TaSe4 (P4/mcc) by DFT (r2SCAN) → elastic constant C33 145.2 GPa, elastic constant C44 29.19 GPa, ν (Hill average) 0.217, longitudinal sound velocity v_l (polycrystalline) 3.887 km/s, polycrystalline shear wave velocity 2.338 km/s, elastic Debye temperature θ_D 271.0 K
D022 titanium trialuminide by DFT-PBEsol → elastic constant C33 227.5 GPa, elastic constant C44 98.05 GPa, ν (Hill average) 0.176, longitudinal sound velocity v_l (polycrystalline) 8.260 km/s, polycrystalline shear wave velocity 5.178 km/s, elastic Debye temperature θ_D 679.9 K [measured: C33 = 217.5 GPa (tetragonal, single crystal), C44 = 92 GPa (tetragonal, single crystal), Poisson's ratio = 0.16 (single crystal), Debye temperature = 681 K (single crystal, 295 K, from elastic constants, ultrasonic velocities)]
AlGa3N4 (P3m1) by DFT-PBE → elastic constant C33 361.6 GPa, elastic constant C44 93.06 GPa, ν (Hill average) 0.246, Vickers hardness (empirical model) 16.34 GPa, longitudinal sound velocity v_l (polycrystalline) 7.799 km/s, polycrystalline shear wave velocity 4.526 km/s
wurtzite cadmium telluride (P6_3mc), relaxed from Cmc2_1 by DFT-PBEsol → elastic constant C33 71.51 GPa, elastic constant C44 11.81 GPa, ΔE relative to the WZ phase -0.01 meV per atom, ν (Hill average) 0.351, longitudinal sound velocity v_l (polycrystalline) 3.216 km/s, polycrystalline shear wave velocity 1.540 km/s [measured: CdTe (F-43m): longitudinal speed of sound = 3.08 km/s; CdTe (zincblende, F-43m): Poisson's ratio = 0.41, transverse speed of sound = 1.7 km/s (300 K)]